DFT results

Formula; Symmetry; Case; Method; Remark; Cell volume per atom [Å³/atom]; experiment
W3MoS8; Pmm2; -3.6% biaxial strain in the (010) plane; GFN1-xTB (tight binding); -; 16.1; -
intermetallic AuInSn; P3m1; -; PBE; -; 25.1; -
intermetallic Ti₂NbIr₂Ni; Pmma; -; PBE; -; 14.9; -
Hg2SSe; R3m; -; PBEsol; doubtful; 27.2; -
anatase-type ZrO2; I41/amd; -1.5% uniaxial strain along [001]; rigid-ion Morse (force field); -; 14.1; unstrained ZrO2 (P21/c): volume = 11.73 Å³/atom (298 K, diffraction)
Si₂C₃; R3m; at 9 gigapascals; non-SCC DFTB (tight binding); -; 10.0; -
cubic HfO2; Fm-3m; -; PBEsol; -; 10.7; volume = 11.15 Å³/atom (diffraction)
Se; P3₁21; -; revPBE+D3(BJ); -; 23.3; volume = 27.10 Å³/atom (diffraction)
intermetallic FeRu; Pm3̄m; -; MACE-MPA-0 (machine-learned potential); -; 13.0; -
intermetallic NiAuPb₄; I422; -; PBEsol; -; 23.4; -
Hf₂SnSiO₈; P1̄; (010) in-plane biaxial strain of +0.5%; PBEsol; -; 11.1; -
YBiV2O8; I-4m2; -3% biaxial strain in the (110) plane; CHGNet 0.3.0 (machine-learned potential); -; 14.1; -
Ni3GeSi2; Pm; +1% uniaxial strain along [001]; PBEsol; -; 11.8; -
defect chalcopyrite ZnGa2Se4; I-4; -; PET-OMAD-S (machine-learned potential); -; 23.5; -
RhTe (rhodium telluride); P6₃/mmc; -; PBEsol; -; 19.5; volume = 19.51 Å³/atom (diffraction)
rutile TiO2; P42/mnm; +0.5% biaxial strain in the (001) plane; PET-OMat-S (machine-learned potential); -; 10.8; unstrained TiO2 (P42/mnm): volume = 10.40 Å³/atom (diffraction)
diamond-cubic Ge; -; -; GFN1-xTB (tight binding); -; 24.4; volume = 22.63 Å³/atom (diffraction)
InGa₂As₃ (indium gallium arsenide); I4̄m2; (001) in-plane biaxial strain of +1.2%; GFN1-xTB (tight binding); -; 24.8; -
V12AlSn3; Pmmm; at 10 GPa; PBE; -; 14.1; -
KNbO3; Pm-3m; +2% biaxial strain in the (001) plane; PBEsol; -; 13.1; unstrained KNbO3 (P4mm): volume = 12.98 Å³/atom (diffraction)
Ga3N2As; Imm2; -; PBE; -; 15.0; -
ordered WS₁.₅Te₀.₅; Pmn2₁; -; rev-vdW-DF2; -; 20.1; -
Hf₂ZrTaSe₈ (hafnium zirconium tantalum selenide); P2/m; -; r2SCAN+D3(BJ); -; 24.3; -
K₃NaCr₂O₈ (potassium sodium chromium oxide); P3̄m1; uniaxial strain ∥ [0001]: -3%; SevenNet-l3i5 (machine-learned potential); -; 16.5; unstrained K3NaCr2O8 (P-3m1): volume = 15.97 Å³/atom (diffraction)
InSc2N3; Cmcm; -; PBEsol; -; 13.7; -
GeSi9; I-4m2; +1.6% uniaxial strain along [100]; GFN1-xTB (tight binding); -; 22.4; -
marcasite-type RuAs₂; Pnnm; -; SevenNet-l3i5+D3(BJ) (machine-learned potential); -; 16.7; volume = 16.61 Å³/atom (diffraction)
Mg2AsBr; R-3m; -0.5% biaxial strain in the (10-10) plane; PET-OMAD-S (machine-learned potential); -; 22.3; -
CaCu2O4; I41/a; -3% biaxial strain in the (001) plane; PBEsol; -; 10.4; -
Ga₃Al₃NP₅; Cm; uniaxial strain ∥ [010]: +2%; PBE; -; 19.3; -
ZnS (zinc sulfide); P6₃mc; uniaxial strain ∥ [0001]: +0.75%; PBEsol; -; 19.3; unstrained ZnS (16-layer polytype, P63mc): volume = 19.78 Å³/atom (diffraction)
InBP₂; P4̄m2; (001) in-plane biaxial strain of +1.5%; PBEsol; -; 17.9; -